Computed values

[DFT (LDA)] ordered Ta₀.₅Nb₀.₅Co₂ (space group P6₃mc, No. 186), spins ferromagnetic: computed energy band gap = 0.0 eV
[DFT-r2SCAN] TiGaCu₂S₄ (space group I-4, No. 82): maximum spin magnetic moment on a single atom = 0.844 μB
[DFT-PBEsol] In₈PdCe₂ (space group P4/mmm, No. 123), at 1 GPa: a = 4.632 angstrom, lattice constant c = 11.97 angstrom, theoretical density = 8.440 g cm⁻³, mean nearest-neighbour (NN) spacing = 3.007 angstrom, shortest center-to-vertex distance in the Ce coordination polyhedron = 3.196 angstrom, distance from cerium to the furthest atom in its first coordination sphere = 3.700 angstrom [lab value: In8PdCe2 (P4/mmm) at ambient pressure: a = 4.695, c = 12.21 Å (powder X-ray diffraction)]
[optPBE-vdW] C2H6O6 (space group P21/c), at 3 GPa: computed direct gap E_g,dir = 3.759 eV
[OFR2] Ga₄Ti₂Er (space group I4/mmm, No. 139): magnetic moment = 0.4 μB per atom [lab value: saturation moment per atom 1.286 μB (magnetisation)]
[r²SCAN+D3(BJ)] strontium zincate (SrZnO₂) (space group R-3m, No. 166): harmonic mean of the directional hole effective masses = 1.410 m0
[PET-OMat-S (machine-learned potential)] In₄Cu₄AgPt₃ (space group P3m1, No. 156): volume = 17 Å^3/atom
[PBEsol+SOC] AlCo₇ (space group Fm-3m, No. 225): DOS within ~0.2 eV of E_F = 1.345 states/eV per atom, maximum spin magnetic moment on a single atom = 1.443 μB, largest orbital moment magnitude on any atom = 0.074 μB
[DFT-HSE06] Ni₁₂PtFeCo₄ (space group P-1, No. 2), -2% uniaxial strain along [100]: computed energy band gap = 0.0 eV
[DFT-PBEsol] Pt₃WTi₂ (space group P3m1, No. 156), at 3 GPa: ΔV/V_0 = -1.270 %
[DFT-HSE06] NbAu2 (space group P6/mmm), +3% biaxial strain in the (0001) plane: computed energy band gap = 0.0 eV
[DFT-PBEsol] Ni₃Pt₂CoFe₆ (space group P4mm, No. 99): enthalpy of formation = -0.1 eV atom⁻¹
[PET-OMAD-S (machine-learned potential)] Cd₂BeSSe₂ (space group Imm2, No. 44): lowest zone-centre optic mode frequency (negative when imaginary) = 38.63 1/cm
[BEEF-vdW] Sb₂AlP₂As (space group I4/mmm, No. 139): stiffness matrix element C44 = 27.57 GPa, ν (Hill average) = 0.231, aggregate compressional wave velocity V_P = 5.072 km s⁻¹, v_t (polycrystal) = 3.001 km s⁻¹, elastic-constant Debye temperature T_D = 356.9 K
[PET-MAD-S 1.6 (machine-learned potential)] HgIr₇ (space group Fm-3m, No. 225), -0.5% biaxial strain in the (111) plane: volume = 15 Å^3/atom
[B3PW91] C₁₄H₁₄I₆Sn (space group Cc, No. 9): computed direct gap E_g,dir = 1.781 eV
[OFR2] MnP-type NiSi (space group Pnma): DOS within ~0.2 eV of E_F = 0.276 states/eV per atom
[WC] Co₃ScB₂ (space group P6/mmm, No. 191), +2.25% shear strain between [11-20] and [0001]: DOS within ~0.2 eV of E_F = 0.510 states/eV per atom
[DFT-r2SCAN] Cd3HgZn4Se8 (space group R3m), at 4.5 GPa: ΔV/V_0 = -6.604 %
[DFT-PBEsol] Al₄PtNiCo₁₀ (space group Imm2, No. 44): DOS within ~0.4 eV of E_F = 1.215 states/eV per atom, spin polarization near the Fermi level = -62.65 %, maximum spin magnetic moment on a single atom = 1.329 μB
[r²SCAN+D3(BJ)] Sn₂TeO₆ (space group P-31m, No. 162): stiffness matrix element C13 = 17.34 GPa, stiffness matrix element C33 = 35.19 GPa, stiffness matrix element C44 = 8.28 GPa, ν (Hill average) = 0.266
[DFT (LDA)] CuCoMnV (space group Pmmm, No. 47) (remark: doubtful): K_0 = 238 GPa
[MS2] MnP-type PdGe (space group Pnma), at 2.5 GPa: DOS within ~0.2 eV of E_F = 0.237 states/eV per atom
[EAM (force field)] Ag₂Au₅Zr (space group I4/mmm, No. 139): K_0 = 124 GPa